| Crystal | Symmetry | Case | Theory | Remark | Result | observed |
|---|---|---|---|---|---|---|
| Mg6V2O9 | No. 148 | - | r²SCAN | - | crystallographic density Dx 3.94 g cm⁻³; E_compound − E_competing phases 47 meV per atom; energy of cohesion 5.50 eV per atom | - |
| ordered Ga0.5Al0.5S | No. 160 | - | r²SCAN+rVV10 | - | atomic volume 21.6 A^3/atom | - |
| ZrWC2 | No. 166 | - | r²SCAN | - | formation energy per atom -0.47 eV per atom | - |
| Cs2HfO3 | No. 63 | - | HSE | - | calculated direct band gap 5.40 eV; crystallographic density Dx 6.27 g cm⁻³; E_compound − E_competing phases -59 meV per atom | - |
| SrCa2GeS4 | No. 144 | - | DD-r²SCANH with spin-orbit coupling | - | DD-r²SCANH direct–fundamental gap difference Eg,dir − Eg 0.00 eV | - |
| In4Se5S | Imma | - | r²SCAN+rVV10 | - | crystallographic density Dx 5.48 g cm⁻³; E_compound − E_competing phases 10 meV per atom; energy of cohesion 3.40 eV per atom | - |
| SmPt4B | No. 191 | - | r²SCAN | - | shear modulus G 71 GPa; Young's modulus 190 GPa | - |
| Ta5Zn | No. 123 | - | r²SCAN | - | net spin moment 0.00 μB/atom | - |
| ZnHfTa2O8 | P2 | - | HSE | - | ε_inf 4.35; frequency of the lowest-lying optic mode at the zone centre 99 cm⁻¹; ω_max(Γ) with LO–TO splitting 860 cm⁻¹ | - |
| Ni3CoO4 | No. 166 | - | r²SCAN+U | - | maximum on-site magnetic moment 2.58 μ_B; magnetization 0.16 T; energy of the lowest non-ferromagnetic order relative to the ferromagnetic state -98 meV per magnetic atom | - |
| MnCo7As23S | P1 | - | r²SCAN | - | shear modulus G 93 GPa; Young's modulus 219 GPa | - |
| Al4Ge3O12 | No. 18 | - | derived from a search for surface states (r²SCAN) | may differ on a face or cut of like energy | fraction of the bulk semilocal band gap retained at the surface 97 % | - |
| Cu2TaO4 | No. 2 | - | r²SCAN+U+rVV10 | - | K0 131 GPa | - |
| CdZnP4 | P41 | - | r²SCAN+rVV10 | - | crystallographic density Dx 3.94 g cm⁻³; E_compound − E_competing phases 16 meV per atom; energy of cohesion 3.10 eV per atom | - |
| Ta3Ir | Pm-3n | - | a learned potential, on slabs that it relaxed and DFT didn't | - | mean surface energy γ of the equilibrium morphology (slabs relaxed by ML force field, not by DFT) 3.44 J/m^2; percentage area of the dominant form in the equilibrium habit, from slabs optimised with a machine-learned interatomic potential and not DFT 37 %; equilibrium crystal shape (ECS) flatness (slabs relaxed by ML potential, not DFT) 1; Wulff shape elongation (MLIP-relaxed slabs, no DFT relaxation) 1; Wulff shape sphericity (MLIP-relaxed slabs, no DFT relaxation) 0.99 | - |
| RbAgMgSnO4 | No. 14 | - | r²SCAN | - | calculated electronic band gap 1.92 eV | - |
| Cd9Te7Se2 | No. 115 | Ag in an interstitial position | r²SCAN+rVV10 | may include the filling of a band | binding energy of a single interstitial Ag atom -0.41 eV | - |
| MgBe2F6 | No. 5 | - | r²SCAN | - | K0 13 GPa | - |
| YNb4S8 | No. 194 | - | r²SCAN | the magnetic order is undecided | maximum on-site magnetic moment 0.08 μ_B; magnetization 0.02 T; spin polarization ratio at the Fermi energy (absolute value) 22 %; energy of the lowest non-ferromagnetic order relative to the ferromagnetic state 1 meV per magnetic atom | - |
| Ba3(O2)4 | Cmmm | - | r²SCAN+rVV10 | - | formation energy per atom -1.74 eV per atom | - |
| Ti2VMo3Os | Pnma | - | r²SCAN | - | K0 228 GPa | - |
| Ca2AuO2Cl | No. 166 | - | HSE | - | calculated electronic band gap 4.03 eV | - |
| Rb4Cd2WO2F10 | No. 6 | - | r²SCAN+rVV10 | - | calculated electronic band gap 3.38 eV | - |
| Ba4IrO7 | No. 5 | - | HSE | - | calculated direct band gap 2.01 eV | - |
| RbBa2PBr2 | P63/mmc | - | G0W0 from r²SCAN | - | calculated Eg^G₀W₀ 2.63 eV | - |
| TiWMn2Fe2Si2 | No. 122 | - | r²SCAN | - | crystallographic density Dx 9.11 g cm⁻³; E_compound − E_competing phases 91 meV per atom; energy of cohesion 5.02 eV per atom | - |
| Lu2Nb3N | P4/nmm | - | r²SCAN | - | atomic volume 18.0 A^3/atom | - |
| Nb2C | P-3m1 | (01-12) surface | r²SCAN+rVV10 | - | electron work function 3.72 eV | - |
| Nb2TlC | No. 166 | - | r²SCAN | - | formation energy per atom -0.35 eV per atom | - |
| SnS2 | Fd-3m | - | G0W0 with spin-orbit coupling | - | calculated electronic band gap 2.25 eV | SnS2 (CdI2 type, P-3m1): band gap 2.21 eV (indirect, optical absorption) |
| hollandite TiO2 | I4/m | - | HSE | - | calculated direct band gap 4.27 eV; crystallographic density Dx 3.48 g cm⁻³; E_compound − E_competing phases 64 meV per atom | density 3.46 g/cm³ (hollandite TiO2(H)); TiO2 (anatase, I41/amd): smallest direct gap 3.5 eV |
| vanadia | No. 40 | - | HSE | - | atomic volume 18.1 A^3/atom | V2O5 (Pmmn): volume 12.80 Å³/atom (292 K, diffraction) |